First-principles data

With HSE06 fit to orders, we obtain for fresnoite-type K2V3O8 (transition: either) a Weiss temperature θ from exchange constants fitted to HSE06 spin-configuration energies of -3 K. Experimentally, it has a Curie-Weiss temperature of -17 K (along c, from the ⁵¹V NMR shift, on a single crystal). With HSE06 fit to orders, we obtain for CaVO2 (space group R-3m) (transition: Néel) a Weiss temperature θ from exchange constants fitted to HSE06 spin-configuration energies of -782 K. Calculations on double perovskite NiMnSc2O6 (transition: Curie) with HSE06 fit to orders yield a Weiss temperature θ from exchange constants fitted to HSE06 spin-configuration energies of 14 K.